First-principles data

ordered Sn<sub>0.375</sub>Si<sub>0.125</sub>Ge<sub>0.5</sub> [R3m, No. 160] | r2SCAN+SOC | density of states within about 0.2 eV of the Fermi level 0.108 states/eV per atom
Ta3Cr [P4/mmm], on the lattice of Ta3W | r2SCAN meta-GGA (remark: doubtful: the cells may be in different spin or electronic states, so their differences needn't come from the stated change) | density of states within about 0.2 eV of the Fermi level 1.087 states/eV per atom | mean Fermi velocity 4.175 10⁵ m/s
Ni<sub>2</sub>Sc<sub>2</sub>Si [Immm, No. 71], (001) in-plane biaxial strain of -2.25% | HSE12s | density of states within about 0.2 eV of the Fermi level 0.543 states/eV per atom | energy relative to the unstrained cell 12.62 meV/atom | mean in-plane stress, positive in tension -5.715 GPa
RuMnTiHf [P4mm, No. 99] | WC | density of states within about 0.2 eV of the Fermi level 0.642 states/eV per atom | mean Fermi velocity 4.150 10⁵ m/s | spin polarisation near the Fermi level -48.35 % | largest spin moment on one atom 0.749 μB
AlInZr<sub>2</sub>C [P4/mmm, No. 123] | WC | density of states within about 0.2 eV of the Fermi level 0.656 states/eV per atom
PtRh<sub>2</sub>ScB [P4/mmm, No. 123] | WC | density of states within about 0.2 eV of the Fermi level 0.061 states/eV per atom
AuPd<sub>2</sub>Sc<sub>3</sub> [P4/mmm, No. 123], at the lattice parameters of Sc<sub>3</sub>Pd<sub>2</sub>Cu | DFT (PBEsol) | density of states within about 0.2 eV of the Fermi level 0.752 states/eV per atom
Cu<sub>5</sub>Co<sub>4</sub> [I4/mmm, No. 139] | DFT (PBEsol) | density of states within about 0.2 eV of the Fermi level 0.854 states/eV per atom | spin polarisation near the Fermi level -63.65 % | shear modulus (Hill average) 75.61 GPa | Young's modulus (Hill average) 201.0 GPa | elastic constant C11 323.8 GPa | elastic constant C12 96.59 GPa
Ba<sub>2</sub>N<sub>2</sub>Br [C2/c, No. 15], [100] axis strained by -2.4%, remaining dimensions unchanged | HSE06 hybrid DFT | density of states within about 0.2 eV of the Fermi level 0.157 states/eV per atom | energy relative to the unstrained cell 3.082 meV/atom | uniaxial stress, positive in tension -1.658 GPa
TiTe<sub>2</sub> (titanium(IV) telluride) [P6<sub>3</sub>mc, No. 186], (0001) plane strained biaxially by +4.5%, remaining dimensions unchanged | v2-sregTM | density of states within about 0.2 eV of the Fermi level 0.518 states/eV per atom
Ga<sub>3</sub>Sc<sub>2</sub>La [P4/mmm, No. 123] | HSE06 hybrid DFT | density of states within about 0.2 eV of the Fermi level 0.365 states/eV per atom | shear modulus (Hill average) 41.93 GPa | Young's modulus (Hill average) 105.2 GPa | elastic constant C11 97.03 GPa | elastic constant C12 60.73 GPa | elastic constant C13 53.87 GPa
SnInCu<sub>3</sub>Se<sub>2</sub> [R-3m, No. 166] | SG4 | density of states within about 0.2 eV of the Fermi level 0.483 states/eV per atom
Nb<sub>3</sub>B<sub>2</sub> [P4/mbm, No. 127] | SOGGA | density of states within about 0.2 eV of the Fermi level 0.280 states/eV per atom
W<sub>2</sub>TaCN<sub>2</sub> [C2, No. 5], pressurized to 5 GPa | DFT-LDA | density of states within about 0.2 eV of the Fermi level 0.308 states/eV per atom
Ga<sub>3</sub>Rh<sub>2</sub>Y [P6/mmm, No. 191] | MS0 | density of states within about 0.2 eV of the Fermi level 0.528 states/eV per atom
Pb<sub>2</sub>RuBaO<sub>6</sub> [R-3, No. 148] | r2SCAN meta-GGA | density of states within about 0.2 eV of the Fermi level 0.235 states/eV per atom | spin polarisation near the Fermi level 99.91 % | largest spin moment on one atom 1.342 μB
Lu4NO3 [Pm-3m] | HSE12s+SOC | density of states within about 0.2 eV of the Fermi level 0.234 states/eV per atom
Cu<sub>3</sub>Au<sub>2</sub> [R-3m, No. 166] | DFT-LDA | density of states within about 0.2 eV of the Fermi level 0.286 states/eV per atom
InLa<sub>2</sub>CaS [P4/mmm, No. 123] | BLYP+U | density of states within about 0.2 eV of the Fermi level 0.650 states/eV per atom
Ti2GaSb3 [P-4m2] | r2SCAN meta-GGA | density of states within about 0.2 eV of the Fermi level 0.439 states/eV per atom | Drude plasma energy (mean over directions) 3.550 eV | Drude plasma energy (in the basal plane) 4.183 eV | Drude plasma energy (along c) 1.679 eV | resistivity times mean free path, ρλ (mean over directions) 20.68 10⁻¹⁶ Ω m² | resistivity times mean free path, ρλ (in the basal plane) 14.97 10⁻¹⁶ Ω m²
HfFe4Pd [F-43m] | MS1 | density of states within about 0.2 eV of the Fermi level 0.732 states/eV per atom | spin polarisation near the Fermi level -31.62 % | largest spin moment on one atom 2.236 μB
PdPtLa<sub>2</sub> [Fm-3m, No. 225] | HSE06 hybrid DFT | density of states within about 0.2 eV of the Fermi level 0.557 states/eV per atom | mean Fermi velocity 6.714 10⁵ m/s
B2 ZnMn, at the lattice parameters of MnAl | optB88-vdW+SOC | density of states within about 0.2 eV of the Fermi level 0.621 states/eV per atom | largest spin moment on one atom 2.929 μB | largest orbital moment on one atom, in size 0.013 μB; vs measured: unstrained Mn0.50Zn0.50 (alloy, β1, CsCl type, Pm-3m): ordered moment = 3.4 μB (for Mn, canted, total Mn moment, neutron diffraction)
antiperovskite tetracobalt nitride, (111) plane strained biaxially by +3%, remaining dimensions unchanged | DFT (PBEsol) | density of states within about 0.2 eV of the Fermi level 1.366 states/eV per atom | spin polarisation near the Fermi level -81.11 % | largest spin moment on one atom 1.957 μB | energy relative to the unstrained cell 28.79 meV/atom | mean in-plane stress, positive in tension 14.37 GPa; vs measured: Co4N (Pm-3m): ordered moment = 1.48 μB (film, for Co, 300 K, XMCD)